Simulation summary

[PET-OMat-S (machine-learned potential)] cubic Ag2O (Pn-3m): volume = 19 Å³ per atom; vs measured: volume 17.98 Å³/atom (diffraction)
[DFT-PBE] LaFePtGe2 (I-4m2), biaxial ε∥ = -3%, (001) plane: lattice constant a = 4.192 Å, lattice constant c = 10.63 Å, density = 9.517 g/cm³, mean distance to the nearest neighbour = 2.636 Å, shortest distance from Ge to its first shell of neighbours = 2.483 Å, longest distance from Ge to its first shell of neighbours = 2.650 Å
[DFT (LDA)] Mg2CdZn2O5 (R3m), biaxial ε∥ = +0.75%, (10-10) plane: computed band gap = 0.5 eV
[PBE+D3(BJ)] Cd3Ga2SnO8 (Cm): electron effective mass = 0.13 electron masses
[GLLB-SC] InSe, sheet: computed band gap = 2.7 eV
[DFT (LDA)] α-Ti, biaxial ε∥ = +1.6%, (0001) plane: density of states within about 0.2 eV of the Fermi level = 1.068 states/eV per atom, energy relative to the unstrained cell = 5.452 meV/atom, mean in-plane stress, positive in tension = 3.285 GPa
[DFT-PBE] In7AlP2As6 (Pm), at p = 4 GPa: lattice constant a = 8.412 Å, lattice constant b = 4.201 Å, lattice constant c = 11.85 Å, density = 5.321 g/cm³, mean distance to the nearest neighbour = 2.533 Å, shortest distance from In to its first shell of neighbours = 2.524 Å
[PBE+D3] InB6As7 (Fmm2): formation energy = 0.5 eV per atom
[DFT-PBEsol] CuGaC (F-43m): density of states within about 0.2 eV of the Fermi level = 0.041 states/eV per atom
[DFT-PBEsol] ZrMo5N6 (C2/m), +1% biaxial strain in the (010) plane: density of states within about 0.4 eV of the Fermi level = 0.403 states/eV per atom, energy relative to the unstrained cell = 4.460 meV/atom, mean in-plane stress, positive in tension = 7.145 GPa
[PET-MAD-S 1.6 (machine-learned potential)] In8P3As2Sb3 (P3m1): formation energy = -0.3 eV per atom
[DFT-PBE] Na2LiAg2F5 (Imm2): computed band gap = 0.8 eV
[SCAN] Mg2YCAs (P4mm): density of states within about 0.2 eV of the Fermi level = 0.066 states/eV per atom
[DFT (r2SCAN)] HfTiNbN3 (P3m1) (remark: doubtful: it includes the strain energy of another functional's geometry): formation energy = -1.6 eV per atom
[PBE0] Al3P2As (P3m1): computed smallest direct gap = 4.038 eV
[SevenNet-0+D3(BJ) (machine-learned potential)] Ba2PbHfO6 (P4/mmm): shear modulus (Hill average) = 80.55 GPa, Young's modulus (Hill average) = 200.5 GPa, elastic constant C11 = 258.7 GPa, elastic constant C12 = 64.25 GPa, elastic constant C13 = 66.29 GPa, elastic constant C33 = 265.1 GPa
[DFT-PBEsol] Mo2TiN3 (P-6m2): elastic constant C33 = 731.2 GPa, elastic constant C44 = 189.1 GPa, Poisson's ratio (Hill average) = 0.244, longitudinal speed of sound in a polycrystal = 8.900 km/s, transverse speed of sound in a polycrystal = 5.177 km/s, elastic Debye temperature = 799.5 K
[SevenNet-l3i5 (machine-learned potential)] NbRu2Ag (Fm-3m): shear modulus (Hill average) = 36.04 GPa, Young's modulus (Hill average) = 102.4 GPa, elastic constant C11 = 250.6 GPa, elastic constant C12 = 197.9 GPa, elastic constant C44 = 44.49 GPa, Poisson's ratio (Hill average) = 0.421
[DFT-PBEsol] ScAlO3 (R-3c): hole mass (harmonic mean over directions) = 0.908 m_e
[PET-MAD-S 1.6 (machine-learned potential)] PdAuSn8 (C222): shear modulus (Hill average) = 19.02 GPa, Young's modulus (Hill average) = 51.09 GPa, Poisson's ratio (Hill average) = 0.343, longitudinal speed of sound in a polycrystal = 3.085 km/s, transverse speed of sound in a polycrystal = 1.508 km/s, elastic Debye temperature = 172.8 K
[DFT-PBE] TaVO5 (Pmc21), in the TaNbO5 lattice: mean distance to the nearest neighbour = 1.798 Å, mean distance from the V site to its 5 nearest neighbours = 1.832 Å
[HSE06@PBE] Y2Se3, sheet: computed band gap = 3.0 eV
[DFT-PBE] Ni5CuSe6 (R-3): volume = 16 Å³ per atom
[HSE06@PBE] InGaO2 (R3m): computed band gap = 0.6 eV
[PBE+D4] ZnO (P63mc): electron effective mass = 0.12 electron masses; vs measured: ZnO (phase not stated): electron mass 0.24 m_e (single crystal, bare mass, above LO phonon frequency, Faraday effect)
[AM05] NbMoN2 (P3m1): formation energy = -1.0 eV per atom
[DFT-PBEsol] AlAgCu2 (P-3m1): lowest optical phonon at the zone centre (negative if imaginary) = 73.44 cm⁻¹
[DFT-PBEsol] TiSiN2O (Cc), biaxial ε∥ = -1.2%, (001) plane: lattice constant a = 9.428 Å, lattice constant b = 5.737 Å, lattice constant c = 5.132 Å, density = 2.871 g/cm³, mean distance to the nearest neighbour = 1.704 Å, shortest distance from Si to its first shell of neighbours = 1.632 Å
[PET-OMat-S (machine-learned potential)] Ni2AuIn3 (Cmmm): shear modulus (Hill average) = 35.79 GPa, Young's modulus (Hill average) = 95.42 GPa
[DFT (r2SCAN)] 10H-SiC (P3m1), -1% [1-100] uniaxial strain: mean transverse strain = 0.138 %
[PW91] Sc3In3AlN7 (Cm) (remark: doubtful: it includes the strain energy of another functional's geometry): formation energy = -0.8 eV per atom
[PBE+D3(BJ)] TiF2Br2 (Cmmm), biaxial ε∥ = +2%, (010) plane: longest distance from Br to its first shell of neighbours = 2.398 Å, strain normal to the (010) plane = -0.467 %